Computed values

KHS [R3m] | HSE06 | theoretical energy band gap: 4.39 eV
MgY2HfO6 [R-3] | DD-RSH-CAM | theoretical energy band gap: 7.28 eV
AgPt2Pd2Ca [Imm2] | HSEsol | theoretical energy band gap: 0.00 eV
ZnGaInO4 [R3m], +1% equibiaxial strain in (10-10) | HSEsol | theoretical energy band gap: 2.74 eV; vs measured: unstrained ZnGaInO4 (R-3m): band gap 3.5 eV (single crystal)
Al2B4N3P3 [C222], +3% [100] uniaxial strain | mBJ | theoretical energy band gap: 1.05 eV
HfCrSi2C4 [P3m1] | HSE06 (remark: doubtful) | theoretical energy band gap: 0.38 eV
ScSeCl [Pmmn] | LDA | theoretical energy band gap: 1.03 eV
As2SSe2 [Immm] | HSE06 | theoretical energy band gap: 0.00 eV; vs measured: As2SSe2 (amorphous): optical gap 1.94 eV
AuPtLaAl [R3m] | HSE06 | theoretical energy band gap: 0.00 eV
In3Sc4N7 [R3m], -4.5% [0001] uniaxial strain | r2SCAN | theoretical energy band gap: 1.25 eV
SbInO3 [Pna2_1] | HSE06 | theoretical energy band gap: 3.58 eV
chalcopyrite-type SnZnSb2, -2% [110] uniaxial strain | HSE06 | theoretical energy band gap: 0.42 eV; vs measured: unstrained SnZnSb2 (chalcopyrite, I-42d): band gap 0.4 eV (298 K)
LaNaTe2 [R-3m] | r2SCAN | theoretical energy band gap: 1.86 eV
SnMg7 [P-6m2] | HSE06 | theoretical energy band gap: 0.00 eV
InGaTlSb3 [Cc] | HSE06 | theoretical energy band gap: 0.00 eV
PbBrI [P2_1/m], +2% equibiaxial strain in (100) | DSH | theoretical energy band gap: 3.78 eV
SbN2SeS [C2/m] | HSE06+D3(BJ) | theoretical energy band gap: 0.00 eV
Ti3C2Ge [P63/mmc] | HSE06 | theoretical energy band gap: 0.00 eV; vs measured: band gap 0 eV (MAX phase, a metal, no gap)
In3B2P3As2 [Imm2] | r2SCANh | theoretical energy band gap: 0.75 eV
VNbB8 [C2/m], at a pressure of 12 GPa | HSE06 | theoretical energy band gap: 0.00 eV
L12 InPt3 | PBEsol | theoretical energy band gap: 0.00 eV; vs measured: band gap 0 eV (Cu3Au type, a metal, no gap)
Zr3S3Se2Te [Cm], -0.75% equibiaxial strain in (001) | OFR2 (remark: doubtful: the gap is so narrow that the bands may be crossed or inverted) | theoretical energy band gap: 0.03 eV
ZrSi4C5 [P3m1] | RS-DDH | theoretical energy band gap: 1.56 eV
ordered GaP0.2As0.8 [I-4] | evGW0@PBEsol | theoretical energy band gap: 1.64 eV; vs measured: GaP0.2As0.8 (alloy, F-43m): band gap 1.62 eV (300 K)